First-principles data

hybrid DFT (HSE06) predicts that ordered LiMg$_{0.5}$Zn$_{0.5}$N (No. 160) (+4.5% shear strain between [11-20] and [1-100]) has a calculated band gap of 2.56 eV.
r2SCAN+D3(BJ)-ATM predicts that inverse spinel MgGa$_2$O$_4$ (No. 74) has a calculated band gap of 3.49 eV.
HSE12 predicts that Ir$_3$Zn (No. 187) (on the lattice of Co3Zn) has a calculated band gap of 0.00 eV.
DFT (r2SCAN) gives PbN3Cl (P21/m, monoclinic) (ε_[001] = +1.6%, uniaxial) a calculated band gap of 3.22 eV.
r2SCAN+SOC predicts that Ga4N3As (P3m1) (-3% uniaxial strain along [1-100]) has a calculated band gap of 0.00 eV.
PBE0 predicts that ordered Ga$_{0.5}$Al$_{0.5}$P$_{0.75}$As$_{0.25}$ (No. 160) has a calculated band gap of 2.76 eV.
hybrid DFT (HSE06) predicts that Ga$_3$BN$_2$As$_2$ (No. 8) has a calculated band gap of 0.00 eV.
Measurements on Si0.5Ge0.5 (alloy, amorphous) find an optical gap of 1.43 eV (film, hydrogenated a-Si,Ge:H, about 50 at.% Ge, magnetron sputtered, Tauc plot). EV93 gives ordered Si$_{0.5}$Ge$_{0.5}$ (No. 51) a calculated band gap of 0.74 eV.
When unstrained Bi4O7 (P-1) is measured, the band gap is 1.82 eV (powder, UV-vis diffuse reflectance). hybrid DFT (HSE06) gives Bi$_4$O$_7$ (No. 2) (-1% biaxial strain in the (001) plane) a calculated band gap of 2.18 eV.
TM gives GaBAs$_2$ (No. 156) (-1.2% biaxial strain in the (0001) plane) a calculated band gap of 0.00 eV.
vdW-DF3-opt2 predicts that CdHg2ZnS4 (Amm2) has a calculated band gap of 0.18 eV.
HSE06+D3 gives F (No. 64) (at 2 GPa) a calculated band gap of 6.38 eV.
As measured, unstrained AgAlSe2 (I-42d) has a band gap of 2.55 eV. GW (G₀W₀@HSE06) predicts that AgAlSe$_2$ (No. 156) (-0.75% uniaxial strain along [1-100]) has a calculated band gap of 2.20 eV.
hybrid DFT (HSE06) predicts that half-Heusler YbPtSb has a calculated band gap of 0.00 eV.
DFT-LDA predicts that Mg$_3$Pt$_2$Au (No. 123) (+1.5% biaxial strain in the (110) plane) has a calculated band gap of 0.00 eV.
hybrid DFT (HSE06) gives BaPbF$_6$ (No. 166) (on the lattice of BaSnF6) a calculated band gap of 5.41 eV.
evGW0@r2SCAN predicts that Ba2Sr2P2O (I4/mmm) (+1% biaxial strain in the (001) plane) has a calculated band gap of 1.48 eV.
AM05 gives MgZnIn2F6 (Fm-3m) a calculated band gap of 2.71 eV.
GW (G₀W₀@r2SCAN) gives Na$_7$TaO$_6$ (No. 146) a calculated band gap of 4.87 eV.
hybrid DFT (HSE06) gives IrPtAl2 (Cmmm) a calculated band gap of 0.00 eV.
hybrid DFT (HSE06) predicts that Ca4PBiBr2 (P2/m) has a calculated band gap of 1.33 eV.
BLYP predicts that HfNi$_4$Au (No. 216) has a calculated band gap of 0.00 eV.
Experimentally, unstrained GaSe (P63/mmc) has a band gap of 2.0 eV. r2SCAN+D3(BJ) gives β-GaSe (No. 194) (+1% biaxial strain in the (10-10) plane) a calculated band gap of 1.48 eV.
hybrid DFT (HSE06) predicts that ordered HfS$_{0.25}$Se$_{1.25}$Te$_{0.5}$ (No. 6) has a calculated band gap of 0.25 eV.